First-principles data

DFT-LDA predicts that ordered Ta0.5Nb0.5S2 [I4_1md, #109] (remark: doubtful: it includes the strain energy of another functional's geometry) has an alloy formation enthalpy from the P42/mnm parent compounds NbS2 and TaS2 of -2.801 meV per atom.
LAK predicts that neutral O_i in magnesium molybdenum silicide MgMo2Si2 [P4/mbm, #127] (30-atom cell, chemical potentials of the pure elements) (remark: doubtful: it includes the strain energy of another functional's geometry) has a defect formation energy of -1.01 eV.
HSE06 hybrid DFT gives the (101) surface of V5Cr4Ni [P4/mmm] (5.7 Å film) a density of states within about 0.2 eV of the Fermi energy of 0.561 states/eV per atom.
HSE12 gives the (100) surface plane of Hg1 Li2 Se4 Si1 [I-42m, #121] (film 8.6 angstroms in thickness) a calculated lowest direct band-gap energy E_dir of 1.769 eV.
r²SCAN+rVV10 predicts that the (110) surface plane of intermetallic ScVFe2 [P4/mmm, #123] (film 10.3 angstroms in thickness) (remark: doubtful: a missing or small moment may come from starting with too little spin, or none) has a work function φ of 4.20 eV.
PET-OMat-S (machine-learned potential) gives CuIn5 [I4/mcm] a mean atomic volume of 24.5 Å3/atom.
HSE06 hybrid DFT gives the (001) surface plane of intermetallic Mg5MnPt6 [Immm, #71] (film 12.4 angstroms in thickness) a calculated electronic band gap of 0.00 eV.
HSE06 hybrid DFT gives neutral V_Al (site 1 of 2) in indium gallium aluminum phosphide In3GaAl2P6 [Cm, #8] (36-atom host supercell) (remark: doubtful: a hybrid seldom loses a moment, so this one has probably kept a false state from its start) a calculated widest DOS gap near the Fermi level EF of 0.965 eV, a calculated gap between the highest occupied and lowest unoccupied levels of 0.000 eV, a total spin moment ms of the cell of 0.000 μB and a largest single-site spin moment (m_max) of 0.000 μB.
TASK gives the (100) surface of MnFeAl2 [I-4m2] (5.4 Å film) a work function φ of 4.22 eV.
DFT-LDA predicts that the (110) surface plane of intermetallic CaMgYZn [F-43m, #216] (film 7.8 angstroms in thickness) has a density of states within about 0.2 eV of the Fermi energy of 1.214 states/eV per atom.
OFR2 gives intermetallic CaGa3Al [I4mm, #107] (remark: doubtful: it includes the strain energy of another functional's geometry) a ΔEf of -0.35 eV atom⁻¹.
r2SCAN meta-GGA predicts that the (10-10) surface of Mg2Ga [P-62m] (9.4 Å film) has a density of states within about 0.2 eV of the Fermi energy of 0.287 states/eV per atom.
DFT (PBEsol) predicts that neutral V_Al in calcium gallium aluminum sulfide CaGaAlS4 [Cmcm, #63] (56-atom host supercell) has a total spin moment ms of the cell of 1 μB and a largest single-site spin moment (m_max) of 0.163 μB.
HSE06 hybrid DFT gives the (11-20) surface plane of lead tin oxide PbSnO3 [R-3c, #167] (film 11.6 angstroms in thickness) a conduction band minimum below the vacuum level of 3.79 eV.
r2SCAN meta-GGA gives the (100) surface of TiNb4 [C2/m] (20.2 Å film) a surface energy γ of 2.52 J m⁻².
r2SCAN meta-GGA gives the (100) surface plane of ytterbium copper arsenide YbCuAs2 [P4/nmm, #129] (film 7.8 angstroms in thickness) a nearest-neighbor distance averaged over all atoms of 2.532 Å, a geometric slab thickness excluding atomic radii of 6.541 Å and a shortest interatomic distance d_min of 2.301 Å.
r2SCAN meta-GGA predicts that the (110) surface plane of intermetallic NbIrCuAl [F-43m, #216] (film 6.5 angstroms in thickness) has a surface energy γ of 2.08 J m⁻².
PBEsol+D3(BJ) gives As2 Ba1 Ge1 [I-42d, #122] a mean atomic volume of 26.8 Å3/atom.
SOGGA gives the titanium vanadium oxide TiVO4 [Imm2, #44] (remark: doubtful: it includes the strain energy of another functional's geometry) a ΔEf of -2.70 eV atom⁻¹.
r2SCAN meta-GGA predicts that As4 Cd5 Cs2 P2 Zn3 [Fmm2, #42] has a mean interatomic distance between cadmium and its 4 nearest neighbouring atoms of 2.707 Å.
SOGGA gives Sb_Sn (next to 2 Ge and 2 Sn) in ordered Sn0.4Ge0.6 [C2, #5] (substitution level 1/12) a density of states within about 0.4 eV of the Fermi energy of 0.188 states/eV per atom.
DD-RSH-CAM predicts that Ag2 Cd1 Ge1 S4 [I-42m, #121] has a calculated widest DOS gap near the Fermi level EF of 2.125 eV and a calculated gap between the highest occupied and lowest unoccupied levels of 2.125 eV. When Ag2 Cd1 Ge1 S4 (Pna21) is measured, the band gap is 2.32 eV (UV/vis/NIR diffuse reflectance).
r2SCAN meta-GGA gives the cesium scandium cadmium bromide CsScCdBr6 [P312, #149] (remark: doubtful) a directional harmonic mean hole mass ⟨1/mh*⟩⁻¹ of 3.809 m_e.
HSE06 hybrid DFT predicts that Y_Ba in orthorhombic BaTiO3 (substitution level 1/8) (remark: doubtful: a missing or small moment may come from starting with too little spin, or none) has a ΔE_sub of 0.05 eV.